r2SCAN gives NiHf2O5 (space group Cmcm, orthorhombic) a largest spin moment on one atom of 1.700 μB. PBEsol predicts that Ga2NAs (space group P3m1) has a volume of 16.6 Å³/atom. PET-OMat-S (machine-learned potential) predicts that C54-titanium disilicide (under biaxial strain of +2% in the (001) plane) has a volume of 14.6 Å³/atom. In the lab, unstrained TiSi2 (Fddd) shows a volume of 14.14 Å³/atom (diffraction). rev-vdW-DF2 predicts that PdSeS (space group Pca21) (-2% biaxial strain in the (001) plane) has a longest distance from Se to its first shell of neighbours of 2.458 Å and a strain normal to the (001) plane of 4.909 %. PBE gives Ca2Mn3Ni9As7 (space group P-6) a largest spin moment on one atom of 3.170 μB. PBE gives TiCd (space group P4/nmm) (remark: doubtful) a mean Fermi velocity of 3.351 10⁵ m/s. r2SCAN predicts that Ba2PbTiO6 (space group P4mm, tetragonal) has a bulk modulus of 126 GPa. MACE-MPA-0 (machine-learned potential) predicts that ordered Sr0.5Ca0.5NbO3 (space group Fm-3m, cubic) has a bulk modulus of 182 GPa. LDA gives ZrVSiGe (space group Pmm2) a density of states within about 0.2 eV of the Fermi level of 0.556 states/eV per atom. PBE gives MgRuSn4 (space group I4/mcm, tetragonal) a computed band gap of 0.00 eV. RPBE predicts that TiVSi2 (space group Pmmm) has a density of states within about 0.2 eV of the Fermi level of 0.687 states/eV per atom. Stillinger-Weber (force field) predicts that CdHgZnSe3 (space group Imm2, orthorhombic) has a lowest optical phonon at the zone centre (negative if imaginary) of 60.19 cm⁻¹. HSE06@PBE predicts that hafnium silicate (HfSiO4) (space group Fmmm, orthorhombic) (under biaxial strain of +2.4% in the (100) plane) has a computed smallest direct gap of 5.587 eV. PET-MAD-S 1.6 (machine-learned potential) gives a 2D form of tantalum diselenide (TaSe2) a lowest optical phonon at the zone centre (negative if imaginary) of 126.4 cm⁻¹. r²SCAN+D3(BJ) predicts that ordered WS0.5Se1.5 (space group Pmm2, orthorhombic) has an energy of formation of -0.70 eV/atom. PBE predicts that HfZrO4 (space group P21) has a volume of 11.9 Å³/atom.